Computed values

Cd2HgZn3Te6 (P3m1), P3m1 order with 10% unlike pairs | MACE-MPA-0 (machine-learned potential) | average volume per atom: 33.2 Å3/atom
Co2ZrSnH6 (Amm2), -1.6% biaxial strain in the (001) plane | DFT (PBEsol) | average volume per atom: 8.3 Å3/atom
Sr2HfGeO6 (Fm-3m) | DFT (r2SCAN) | average volume per atom: 12.3 Å3/atom
CaIn2Si2 (P4mm) | PET-OMat-S (machine-learned potential) | average volume per atom: 28.5 Å3/atom
Ti2PdZn (P4/mmm), +1% biaxial strain in the (001) plane | DFT (PBEsol) | average volume per atom: 15.2 Å3/atom
GaS (gallium monosulfide) (R-3m), -1% uniaxial strain along [1-100] | PBE+D3(BJ) | average volume per atom: 21.7 Å3/atom; vs measured: unstrained GaS (P63/mmc): volume 21.57 Å³/atom (diffraction)
Hf2ZrAl (Pmm2), -0.8% biaxial strain in the (010) plane | DFT (PBEsol) | average volume per atom: 20.1 Å3/atom
TaWMoP3 (Amm2) | rVV10 | average volume per atom: 15.4 Å3/atom